At the PBEsol level, the trigonal WMo2 (0001) surface (space group P-3m1) (13.6 Å thin film) shows a DOS within ~0.2 eV of EF of 0.778 states/eV per atom.

At the r2SCAN level, orthorhombic ordered Hf0.25Ti0.75N (space group Cmmm) shows a unit cell dimension a of 6.097 Å, a length of lattice vector b of 8.640 Å and a c lattice constant of 3.062 Å.

At the LDA level, hcp strontium shows a volume of 46.2 Å³ per atom. As measured, Sr (Fm-3m) has a volume of 56.32 Å³/atom (diffraction).

According to HSE06@PBE, the rhombohedral AgLiCl2 (10-10) surface (space group R-3m) (5.4 Å thin film) has an electron affinity of 3.12 eV.

According to PBEsol, trigonal In2AlNP2 (space group P3m1) has a theoretical E_LUMO − E_HOMO of 0.000 eV.

According to r2SCAN, trigonal ordered ZnS0.5Te0.5 (space group P3m1) has a theoretical largest gap near EF of 0.886 eV and a theoretical E_LUMO − E_HOMO of 0.886 eV. In experiments on ZnS0.5Te0.5 (alloy), the band gap is 2.36 eV.

At the PBE+D3(BJ) level, a sheet of ZrTiSnSe6 (space group Cm) (1 layer) shows a formation energy per atom of -0.79 eV per atom.

At the PBE level, a neutral oxygen vacancy defect (next to 3 Al and 1 Cu) in hexagonal AuCuAl2O4 (space group P-6m2) (32-atom supercell, elemental reference states) shows a defect formation energy of 5.33 eV.

According to PBE, SnGeSi8 (space group P1) (remark: doubtful) has an electron effective mass m* of 0.26 m_e.

At the PBE0 level, zinc-blende AlP (space group F-43m) shows a theoretical E_gap of 3.04 eV. In experiments on it, the band gap is 2.45 eV (300 K).

At the LDA level, a neutral copper interstitial defect in hexagonal LiMnF3 (space group P6_322) (30-site supercell) (remark: not the ground state) shows a net μ_spin per cell of 29.07 μ_B and a highest spin moment of any atom of 4.454 μ_B.

At the SevenNet-0 (machine-learned potential) level, the orthorhombic ordered W0.5Mo0.5 (100) surface (space group Cmmm) (9.4 Å thin film) shows a surface formation energy of 4.26 J m-2.

According to r2SCAN, monoclinic HfTiMo2C4 (space group C2/m) has a DOS within ~0.2 eV of EF of 0.318 states/eV per atom.

At the PBEsol level, neutral antisite gallium on the aluminum sublattice in tetragonal Cu2GaAlSe4 (space group I-4) (32-atom supercell, elemental reference states) shows a defect formation energy of 0.57 eV.

At the r²SCAN+D3(BJ) level, a 2D sheet of monoclinic HfSnSe2Te2 (space group Pm) (1 monolayer) shows a formation energy per atom of -0.66 eV per atom.

According to r2SCAN, the trigonal EuIn2Bi2 (10-10) surface (space group P-3m1) (13.9 Å thin film) (remark: doubtful: it includes the strain energy of another functional's geometry) has a surface formation energy of 0.48 J m-2.

According to PET-OMat-S (machine-learned potential), Pb5Se4Te (space group R-3m) (remark: without LO-TO splitting) has a highest Γ-point phonon frequency of 147 cm-1.

At the HSEsol level, a sheet of HfSnS2Se2 (remark: doubtful: the step to a band edge, which was taken from another method's bands, may not hold here) shows a theoretical E_gap of 0.00 eV.

According to PBEsol, TaWSi4 (space group Cmmm) has a formation energy per atom of -0.48 eV per atom.

At the PBEsol level, a (001) film of Au2Al (about 9 Å thick, with Ga for the outermost Au) shows a DOS within ~0.2 eV of EF of 0.330 states/eV per atom.

According to optB88-vdW, a 2D sheet of monoclinic HfZrTaS6 (space group Cm) (2-layer stack) has a DOS within ~0.2 eV of EF of 0.317 states/eV per atom.

At the LDA level, a sulfur-for-selenium substitution (5-fold site) in wilkmanite (trinickel tetraselenide) (space group C2/m) (dopant: S, 12.5%) shows a DOS within ~0.4 eV of EF of 0.636 states/eV per atom.

At the r2SCAN level, a neutral In vacancy in InAl2GaO6 (space group R3) (40-atom cell, from the pure elements) shows a defect formation energy of 8.41 eV.

According to LDA, orthorhombic GeSc2Te3S (space group Imm2) has a mean S–neighbor distance (4 nearest neighbors) of 2.726 Å.